At the DFT (PBE) level, Ta2MoCN2 [#6] shows a V/N of 10.7 Å^3/atom.
At the HSE06@PBE level, the (1 1 0) face of ordered Ge0.5Si0.5O2 [#20] (10.2 Å film) shows an ionisation energy of 9.71 eV.
Measurements on bulk RuSi (P213) find a band gap of 0.31 eV (activated resistivity). According to HSEsol, the (001) surface of FeSi-type RuSi [P213] (11.7 Å film) has a computed electronic band gap of 0.00 eV.
At the DFT-LDA level, the (0 1 0) face of ordered NbAs0.5P0.5 [#44] (6.9 Å film) shows a computed electronic band gap of 0.00 eV.
At the DFT (PBEsol) level, Nb substituting for Ti in Zr2TiN3 [P-3m1] (1 in 4) shows a density of states within about 0.4 eV of the Fermi energy of 0.340 states/eV per atom.
According to DFT (PBEsol), TaRu3 intermetallic [#221] has a density of states within about 0.4 eV of the Fermi energy of 1.110 states/eV per atom.
At the DFT (PBE) level, the (110) surface of Sc4InN5 [I4/mmm] (9.1 Å film) shows a γ_surf of 1.03 J m⁻².
At the HSE06@PBE level, the (11-20) face of BaSrNF [#160] (5.8 Å film) shows an ionisation energy of 2.87 eV.
According to DFT-LDA, Te substituting for Sb in In2PSb [P3m1] (under +0.5% of biaxial strain in the (0001) plane, 1 in 9) has a density of states within about 0.4 eV of the Fermi energy of 0.112 states/eV per atom.
According to DFT (PBEsol), the (10-10) face of Nb2AlC MAX phase (13.5 Å film) (remark: doubtful: it includes the strain energy of another functional's geometry) has a γ_surf of 3.12 J m⁻².
At the DFT (PBEsol) level, In substituting for Zn in Li4H3ZnN3 [Imm2] (1 in 4) shows a computed largest energy gap near the Fermi level of 1.508 eV and a computed highest occupied to lowest unoccupied eigenvalue gap of 0.000 eV.
In the lab, Li2TiF6 (P42/mnm) shows a = 4.63 Å (trirutile). At the DFT (PBEsol) level, trirutile-type Li2TiF6 shows a lattice parameter a of 4.634 angstrom, a cell parameter along the c axis of 8.902 angstrom, a density of 3.053 g/cc, an average distance from each atom to its closest neighbor of 1.901 angstrom and a shortest interatomic distance of 1.869 angstrom.
At the DFT (PBEsol) level, the In_Cd defect in ordered Mg0.5Cd0.5Te [#115] (12.5% In) shows a lattice parameter a of 4.602 angstrom, a cell parameter along the c axis of 6.463 angstrom, an average distance from the dopant site to its 4 nearest neighbors of 2.949 angstrom and a volume change per atom of 1.237 %.
According to DFT (PBEsol), Si5GeN8 [Cc] has a computed largest energy gap near the Fermi level of 4.169 eV and a computed highest occupied to lowest unoccupied eigenvalue gap of 4.169 eV.
According to r2SCAN+rVV10, the Br_Te defect in a sheet of InTe (indium telluride) (1 in 18) (remark: doubtful: it includes the strain energy of another functional's geometry) has a substitutional energy of 0.32 eV.
At the DFT (PBE) level, the (100) surface of rutile VO2 [P42/mnm] (11.3 Å film) (remark: doubtful: it includes the strain energy of another functional's geometry) shows a γ_surf of 0.42 J m⁻².
At the rVV10 level, the (11-20) face of Y2Pt2BiSb (yttrium platinum bismuth antimonide) [#160] (9.4 Å film) (remark: doubtful: it includes the strain energy of another functional's geometry) shows a γ_surf of 1.21 J m⁻².
At the revPBE+D3(BJ) level, the C_N defect (site 2 of 3) in B2NP [#8] (1 in 6) (remark: doubtful: it includes the strain energy of another functional's geometry) shows a substitutional energy of 1.17 eV.
When TiO2 (P42/mnm) is measured, the band gap is 3.1 eV (rutile, nominal reported gap). At the PW91 level, rutile TiO2 shows a computed electronic band gap of 1.80 eV.
At the DFT (PBEsol) level, the (11-20) face of Ge3C [#160] (3.7 Å film) (remark: doubtful: it includes the strain energy of another functional's geometry) shows a γ_surf of 0.56 J m⁻².
At the MACE-MPA-0 (machine-learned potential) level, the V_Al (q = 0) defect in zinc-blende AlAs (32-atom cell, As-rich) shows a formation energy of 2.37 eV.
According to DFT (PBEsol), the (1 0 0) face of Li2VAlO4 (lithium vanadium aluminum oxide) [#59] (6.1 Å film) has a total magnetic moment per atom of 0.25 μ_B/atom.
According to DFT (PBE), the V_C (q = 0) defect in rock-salt NbC [#225] (54-atom cell, C-rich) (remark: doubtful) has a formation energy of 0.01 eV.
Experimentally, Si3N4 (amorphous) has an electron affinity of 2.1 eV. According to HSE06@PBE, the (0001) face of β-Si3N4 [#176] (4.3 Å film) has an electron affinity (EA) of 3.99 eV.